Calculated properties

At the DD-r2SCANH with spin-orbit coupling level, Sc₄O₄SeS (P2/m) shows a computed band gap of 2.87 eV. At the r2SCAN+rVV10 level, the Cs₃YAs₂ (110) surface (Ibam) shows a surface energy of 0.31 J/m2. At the r2SCAN level, Ru: the Ru(0001) surface with 1 Cu, 1 O and 1 H added, structure 909087 shows an energy from the start of -2.08 eV. At the r2SCAN level, Pd₆As₂P (P6̄2m) shows a volume of 15.1 Å³/atom. At the HSE06 level, sodium yttrium oxide (R3̄m) shows a computed band gap of 6.02 eV. According to a learned potential, on a structure that the potential relaxed and DFT didn't, Ba₂NiSi (Cmcm) has a volume by a learned potential, on a structure that it relaxed and DFT didn't of 27.01 Å³ per atom, a formation energy by a learned potential, on a structure that it relaxed and DFT didn't of -0.252 eV per atom and an energy above rivals by a learned potential, on a structure that it relaxed and DFT didn't of 127 meV per atom. At the r2SCAN level, Rb₂PdH₆ (Fm3̄m) shows an energy of formation of -0.28 eV/atom. At the PBE-D3(BJ) level, SiO₂ of zeolite framework type ATO at a temperature of 203 K and a pressure of 6 bar shows an energy above the quartz form of 8.5 kJ/mol per T. At the r2SCAN level, NdMg₃ (Fm3̄m) shows a volume of 25.4 Å³/atom. As measured, it has a volume of 25.23 Å³/atom (diffraction). According to r2SCAN+rVV10, K2Au2ZrTe4 (C222) has a volume of 32.0 Å³/atom. According to r2SCAN, NaLi2As (P63/mmc) has a volume of 16.8 Å³/atom. According to r2SCAN+rVV10, the LiTl₂InCl₆ (110) surface (Fm3̄m) has a semilocal electron affinity of 4.15 eV and a semilocal ionisation energy of 7.79 eV.